[SOGGA11] Al₄InP₄As [Imm2] (remark: without LO-TO splitting): highest optical phonon frequency at Γ = 447 cm⁻¹
[DFT-PBEsol] CrNa₃H₆ [C2/m] (remark: without LO-TO splitting): highest optical phonon frequency at Γ = 1673 cm⁻¹
[r2SCAN+D3(BJ)] C14H10 [P21] (remark: without LO-TO splitting): highest optical phonon frequency at Γ = 3213 cm⁻¹ [experimental value: highest zone-centre phonon = 3088 cm⁻¹ (295 K, Raman scattering)]
[DFT-PBEsol] ThNa₂Sb₂ [P3̄m1] (remark: without LO-TO splitting): highest optical phonon frequency at Γ = 176 cm⁻¹
[DFT-PBEsol] K2Ga2As3 [P21/c], +0.75% uniaxial strain along [100] (remark: without LO-TO splitting): highest optical phonon frequency at Γ = 251 cm⁻¹
[PET-MAD-S 1.6+D3(BJ) (machine-learned potential)] AlB4N5 [I-4m2] (remark: without LO-TO splitting): highest optical phonon frequency at Γ = 1202 cm⁻¹
[MACE-MPA-0 (machine-learned potential)] HfAg₃NaO₄ [P4̄3m] (remark: without LO-TO splitting): highest optical phonon frequency at Γ = 589 cm⁻¹
[EAM (force field)] Mo₆W [C2/m] (remark: without LO-TO splitting): highest optical phonon frequency at Γ = 281 cm⁻¹
[DFT-PBEsol] o-MAX AlMo₂TiC₂ (remark: without LO-TO splitting): highest optical phonon frequency at Γ = 727 cm⁻¹ [experimental value: highest zone-centre phonon = 704.2 cm⁻¹ (powder, Raman)]
[MACE-MPA-0+D3(BJ) (machine-learned potential)] ScInGe₂O₇ [C2] (remark: without LO-TO splitting): highest optical phonon frequency at Γ = 913 cm⁻¹
[PET-MAD-S 1.6+D3(BJ) (machine-learned potential)] ZrAu₃NaSe₂S₂ [Cmm2] (remark: without LO-TO splitting): highest optical phonon frequency at Γ = 385 cm⁻¹
[DFT-r2SCAN] GaIn₃P₄ [Amm2], +0.75% (001) biaxial strain (remark: without LO-TO splitting): highest optical phonon frequency at Γ = 343 cm⁻¹
[PET-OMat-S (machine-learned potential)] In₃Co₃Pt₂ [P6̄2m] (remark: without LO-TO splitting): highest optical phonon frequency at Γ = 257 cm⁻¹
[PET-OMat-S (machine-learned potential)] Mg2ZrCrN4 [P2/m] (remark: without LO-TO splitting): highest optical phonon frequency at Γ = 658 cm⁻¹
[PET-OMAD-S (machine-learned potential)] CdMg4S2Se3 [Imm2] (remark: without LO-TO splitting): highest optical phonon frequency at Γ = 354 cm⁻¹
[SevenNet-0 (machine-learned potential)] Hf₃SiO [Cmcm] (remark: without LO-TO splitting): highest optical phonon frequency at Γ = 406 cm⁻¹
[MACE-MPA-0 (machine-learned potential)] Rh₂YGeP [I4mm] (remark: without LO-TO splitting): highest optical phonon frequency at Γ = 337 cm⁻¹
[PET-OMat-S (machine-learned potential)] Pt₅Co₄ [I4/mmm] (remark: without LO-TO splitting): highest optical phonon frequency at Γ = 202 cm⁻¹
[SevenNet-l3i5 (machine-learned potential)] Cu₃RhNi [Imm2] (remark: without LO-TO splitting): highest optical phonon frequency at Γ = 239 cm⁻¹
[PET-OMat-S (machine-learned potential)] MnRh₂Se₆ [C2/m] (remark: without LO-TO splitting): highest optical phonon frequency at Γ = 285 cm⁻¹
[PET-OMat-S (machine-learned potential)] Sn₂Ni₃Cu₂ [C2/m] (remark: without LO-TO splitting): highest optical phonon frequency at Γ = 256 cm⁻¹
[DFT-PBEsol] In₂AgAsSe₂ [I4̄m2] (remark: without LO-TO splitting): highest optical phonon frequency at Γ = 216 cm⁻¹
[MACE-MPA-0 (machine-learned potential)] Al₈Ni₄AgCo [P2/m] (remark: without LO-TO splitting): highest optical phonon frequency at Γ = 360 cm⁻¹
[PET-OMat-S (machine-learned potential)] CaLiBi [P4/nmm] (remark: without LO-TO splitting): highest optical phonon frequency at Γ = 346 cm⁻¹
[DFT-PBEsol] ZnHgSeTe [R3m] (remark: without LO-TO splitting): highest optical phonon frequency at Γ = 206 cm⁻¹
[SevenNet-0 (machine-learned potential)] Hg₅Se₄Te [R3m] (remark: without LO-TO splitting): highest optical phonon frequency at Γ = 158 cm⁻¹
[MACE-MPA-0 (machine-learned potential)] Co₂ZrEr [P4/mmm] (remark: without LO-TO splitting): highest optical phonon frequency at Γ = 176 cm⁻¹
[BEEF-vdW] Bi₂ZnCdLa₂O₂ [P4̄m2] (remark: without LO-TO splitting): highest optical phonon frequency at Γ = 332 cm⁻¹
[PET-MAD-S 1.6 (machine-learned potential)] GaPdBr₆ [P1̄] (remark: doubtful; without LO-TO splitting): highest optical phonon frequency at Γ = 202 cm⁻¹
[MACE-MPA-0 (machine-learned potential)] PbSnSr₂O₆ [C2/m] (remark: without LO-TO splitting): highest optical phonon frequency at Γ = 650 cm⁻¹
[PET-OMAD-S (machine-learned potential)] NbTaAl [P63/mmc] (remark: without LO-TO splitting): highest optical phonon frequency at Γ = 349 cm⁻¹
[DFT-PBEsol] IrGe [C2/m] (remark: without LO-TO splitting): highest optical phonon frequency at Γ = 295 cm⁻¹